{"formula": "cubic Bi₃ScO₆", "sg": "Ia3̄", "case": "start: r²SCAN", "xc": "GW (G0W0@r²SCAN)", "calculated band gap [eV]": 3.51}
{"formula": "C4H2ON3ClF6", "sg": "P21/c", "xc": "GW (G0W0@r²SCAN)", "calculated band gap [eV]": 8.13}
{"formula": "orthorhombic SrGe₆N₈", "sg": "Imm2", "xc": "HSE06", "calculated band gap [eV]": 4.18}
{"formula": "KLi2(OH)3", "sg": "Cmcm", "xc": "HSE06", "calculated band gap [eV]": 6.09}
{"formula": "trigonal Sr₂SeCl₂", "sg": "P3̄m1", "xc": "HSE06", "calculated band gap [eV]": 4.52}
{"formula": "monoclinic Pb₂O₃", "sg": "P2₁/c", "xc": "an optimally tuned hybrid with spin-orbit coupling", "calculated band gap [eV]": 2.07}
{"formula": "orthorhombic CdSiAsP", "sg": "I2₁2₁2₁", "xc": "r2SCAN", "calculated band gap [eV]": 1.50}
{"formula": "tetragonal Cu₂GaAlTe₄", "sg": "I4̄", "experiment": "Cu2GaAlTe4 (alloy, I-42d): band gap = 1.45 eV (nanostructure)", "xc": "HSE06", "calculated band gap [eV]": 1.57}
{"formula": "BaCaPt8B2", "sg": "P6/mmm", "xc": "r2SCAN", "calculated band gap [eV]": 0.00}
{"formula": "rhombohedral Cd₄ZnS₅", "sg": "R3m", "xc": "HSE06", "calculated band gap [eV]": 2.23}
{"formula": "orthorhombic GeSeS", "sg": "I2₁2₁2₁", "xc": "r2SCAN", "calculated band gap [eV]": 2.25}
{"formula": "rhombohedral AlS", "sg": "R3m", "xc": "DD-RSH-CAM", "calculated band gap [eV]": 2.71}
{"formula": "monoclinic Sr₂IrNbO₆", "sg": "C2/m", "xc": "r2SCAN", "calculated band gap [eV]": 1.59}
{"formula": "α-PbO2-type MgF₂", "experiment": "MgF2 (P42/mnm): band gap = 12.4 eV (reflectance)", "xc": "HSE06", "calculated band gap [eV]": 9.66}
{"formula": "orthorhombic Sc₅Si₂Te₂", "sg": "Cmce", "case": "no spin", "xc": "r2SCAN", "calculated band gap [eV]": 0.00}
{"formula": "triclinic Ca₆Si₆O₁₇(OH)₂", "sg": "P1̄", "xc": "HSE06", "calculated band gap [eV]": 6.25}
{"formula": "rhombohedral Ba₂PBr", "sg": "R3̄m", "xc": "HSE06", "calculated band gap [eV]": 1.88}
{"formula": "orthorhombic Li₂MgBr₄", "sg": "Cmmm", "xc": "HSE06", "calculated band gap [eV]": 5.84}
{"formula": "tetragonal TaCuGa₂", "sg": "P4/mmm", "xc": "r2SCAN", "calculated band gap [eV]": 0.00}
{"formula": "monoclinic CuBeGaSe₃", "sg": "Cm", "xc": "HSE06", "calculated band gap [eV]": 1.85}
{"formula": "triclinic AgMnAs₂O₇", "sg": "P1", "xc": "HSE06", "calculated band gap [eV]": 1.91}
{"formula": "tetragonal ScNb₂O₆", "sg": "P4₂/mnm", "xc": "HSE06", "calculated band gap [eV]": 0.00}
{"formula": "orthorhombic Al₂GeO₅", "sg": "Cmcm", "xc": "r2SCAN", "calculated band gap [eV]": 4.88}
{"formula": "HgCd2Se2S", "sg": "Cmc21", "xc": "r²SCAN+rVV10", "calculated band gap [eV]": 0.66}